At the PET-OMAD-S (machine-learned potential) level, ZnRhSi₂ in P4/nmm shows a formation energy of -0.3 eV atom⁻¹.
At the OFR2 level, IrRhSi₂ in P2₁/m (+1% (010) biaxial strain, out-of-plane dimension fixed) shows a ΔE vs. the undeformed cell of 4.634 meV atom⁻¹ and a half-trace of the in-plane stress tensor (compression negative) of 5.534 GPa.
According to HSE06+D3, C₂H₈FN₄O₄P in Cc has a calculated band gap of 6.7 eV.
According to PBEsol+SOC, ScCsSe₂ in R3̄m has a calculated band gap of 1.0 eV.
According to SCAN+rVV10, Ca4CuO5 in I4/m (on the lattice of Ca4AgO5) has a net spin moment of 0.1 μB per atom.
At the vdW-DF-cx level, Mo₃Si₄C₇ in R3m (under an applied pressure of 7.5 GPa) shows a calculated band gap of 0.0 eV.
At the WC level, chalcopyrite silver gallium selenide (+1.12% shear, axes [001] and [110]) shows a calculated lowest direct band-gap energy E_dir of 0.404 eV. Experimentally, unstrained AgGaSe2 (I-42d) has a band gap of 1.7 eV (optical absorption edge).
At the r2SCAN+rVV10 level, W2TiMoS8 in P3m1 shows a formation energy of -1.1 eV atom⁻¹.
According to HSEsol, V₂Sn₂S₃Se₅ in P3m1 (FM ordering) has a highest spin moment of any atom of 1.424 μB.
According to r2SCAN, Au₅Al₃ in Cmmm (lattice parameters set to Pt₅Al₃ values) has a mean nearest-neighbor separation of 2.633 Å and an average distance from the Au site to the atoms in its nearest-neighbour shell of 2.768 Å.
At the PET-OMat-S (machine-learned potential) level, Mo2SnSi in R3m shows a mean atomic volume of 17 Å³/atom.
At the r2SCAN level, Zr₂O in P3̄m1 shows a C13 of 115.5 GPa, a C33 of 289.7 GPa, a C44 of 98.55 GPa, a Poisson's ratio ν_H in the Hill approximation of 0.264, a longitudinal sound speed in the polycrystalline material of 6.635 km s⁻¹ and a polycrystalline shear wave velocity of 3.756 km s⁻¹.